orthorhombic Se (space group No. 63) | HSE06+D3 | density: 4.218 g/cm³ | mean distance to the nearest neighbour: 2.147 Å | lattice constant a: 10.21 Å | lattice constant b: 5.828 Å | lattice constant c: 4.178 Å | mean distance from the Se site to its first shell of neighbours: 2.147 Å [experimental value: Se (phase not stated): density 4.81 g/cm³ (printed as specific gravity)]
Ni3Sn (space group P63/mmc), -1.2% uniaxial strain along [1-100] | HSE06 | volume: 12 Å³ per atom [experimental value: unstrained Ni3Sn (P63/mmc): volume 12.89 Å³/atom (diffraction)]
cubic CrFe4Cu (space group No. 216) | r2SCAN (remark: without LO-TO splitting) | top optical phonon: 397 cm⁻¹
LaBiO2Se (space group P21/m), +3% uniaxial strain along [001] | r2SCAN | volume: 21 Å³ per atom
orthorhombic SnGe5C2 (space group No. 35), at 8 GPa | PBEsol | lattice constant a: 6.487 Å | lattice constant b: 7.671 Å | lattice constant c: 5.292 Å | density: 6.380 g/cm³ | mean distance to the nearest neighbour: 2.112 Å | shortest distance from Ge to its first shell of neighbours: 1.976 Å
orthorhombic Y2PdCuAl4 (space group No. 38) | r2SCAN | density of states within about 0.2 eV of the Fermi level: 0.266 states/eV per atom
cubic TaCu2Al (space group No. 225) | vdW-DF3-opt2 | mean Fermi velocity: 3.563 10⁵ m/s | shear modulus (Hill average): 43.21 GPa | Young's modulus (Hill average): 119.5 GPa | elastic constant C11: 197.9 GPa | elastic constant C12: 157.1 GPa | elastic constant C44: 70.96 GPa
tetragonal Mg2TaIn (space group No. 123), on the lattice of Mg2HfIn | r2SCAN | resistivity from phonons at 300 K (in the basal plane): 15.10 μΩ cm | resistivity from phonons at 300 K (along c): 15.45 μΩ cm | electron-phonon coupling constant λ: 0.168 | electrons' mean free path at 300 K: 14.84 nm
rhombohedral Sc2CS (space group No. 160), +2% biaxial strain in the (0001) plane | SevenNet-0 (machine-learned potential) | energy relative to the unstrained cell: 8.912 meV/atom | mean in-plane stress, positive in tension: 4.541 GPa
10H-SiC (space group No. 156), +0.5% uniaxial strain along [0001] | LDA | volume: 10 Å³ per atom [experimental value: unstrained SiC (P3m1): volume 10.34 Å³/atom (diffraction)]
rhombohedral In3Ga2AsSb4 (space group No. 160) | PBEsol | lowest optical phonon at the zone centre (negative if imaginary): 26.30 cm⁻¹
orthorhombic TiTaCSi (space group No. 25) | HSE06 | energy of formation: -0.3 eV per atom